DFT results

Task: estimate the DFT-r2SCAN result for Co8NiPd in P3m1.
Answer: magnetic moment 1.53 μB per atom

Task: estimate the DFT-PBEsol result for hcp Ni in P63/mmc.
Answer: magnetic moment 0.67 μB per atom
Experimentally, Ni (fcc, Fm-3m) has a saturation moment per atom of 0.6 μB.

Q: What does DFT-r2SCAN give for NaMnO2 in P-1 (cell parameters taken from AgMnO2)?
A: The magnetic moment is 0.00 μB per atom.

Task: estimate the DFT-r2SCAN result for Fe4Co4PtNi in Amm2 (-1.5% strain applied along the [001] axis).
Answer: magnetic moment 1.93 μB per atom

Task: estimate the DFT-PBEsol result for MnFe4Co4Ni in P4mm (+3% strain applied along the [110] axis).
Answer: magnetic moment 1.48 μB per atom

Task: estimate the DFT (LDA) result for L12 Fe3Ga in Pm-3m (+1% strain applied along the [110] axis).
Answer: magnetic moment 1.69 μB per atom

Q: What does DFT-PBEsol give for CrO in P42/mmc?
A: The magnetic moment is 0.00 μB per atom.

Q: What does DFT-PBEsol give for IrCo4Pt2 in R3m?
A: The magnetic moment is 1.03 μB per atom.

Task: estimate the r2SCAN+rVV10 result for Mg6OsS6O2 in I4/mmm.
Answer: magnetic moment 0.13 μB per atom

Task: estimate the WC result for L10 NiFe (remark: not the ground state).
Answer: magnetic moment 0.00 μB per atom
Experiment gives Fe0.5Ni0.5 (alloy, Fm-3m) a saturation moment per atom of 1.69 μB (experimental value quoted from Swartzendruber et al.).

Q: What does HSEsol give for Ca2CoAlO6 in C2/m (cell parameters taken from Ca2IrAlO6)?
A: The magnetic moment is 0.20 μB per atom.

Task: estimate the DFT-PBEsol result for Mn6Ge2P in P-62m (spins ferromagnetic).
Answer: magnetic moment 1.03 μB per atom

Q: What does PBEsol+SOC give for CrFeIr2 in Pmmm (biaxial ε∥ = +3%, (001) plane) (remark: doubtful)?
A: The magnetic moment is 0.49 μB per atom.

Task: estimate the DFT-r2SCAN result for FeCo3Si2 in C2/m (C2/m order with 47% unlike pairs) (remark: doubtful).
Answer: magnetic moment 1.17 μB per atom

Task: estimate the r2SCAN+D3(BJ) result for C6H16CoN10O8 in P-1 ((001) in-plane biaxial strain of +3.6%, no out-of-plane cell relaxation).
Answer: magnetic moment 0.07 μB per atom

Q: What does DFT-PBEsol give for FePdF6 in R-3?
A: The magnetic moment is 0.50 μB per atom.

Q: What does DFT-PBEsol give for Co5Fe2 in C2/m?
A: The magnetic moment is 1.84 μB per atom.

Q: What does PBEsol+SOC give for NiCu3O6 in Cmmm?
A: The magnetic moment is 0.14 μB per atom.

Task: estimate the HISS result for VTeS in P2/m (in the ferromagnetic phase).
Answer: magnetic moment 0.44 μB per atom

Q: What does DFT-r2SCAN give for Co2Pt3Ni2 in I4mm?
A: The magnetic moment is 0.93 μB per atom.

Q: What does DFT-HSE06 give for CuFeSb in P4/nmm?
A: The magnetic moment is 0.89 μB per atom.
In the lab, it shows a saturation moment per atom of 0.5667 μB (polycrystal, 2 K, SQUID magnetometry).

Q: What does DFT (LDA) give for BaMn2As2 in I4/mmm?
A: The magnetic moment is 0.00 μB per atom.

Task: estimate the DFT-r2SCAN result for CoNi7B4 in Cmm2.
Answer: magnetic moment 0.14 μB per atom

Q: What does DFT-r2SCAN give for CrNi2In in Pm-3m (on the lattice of CrNi2Al)?
A: The magnetic moment is 0.69 μB per atom.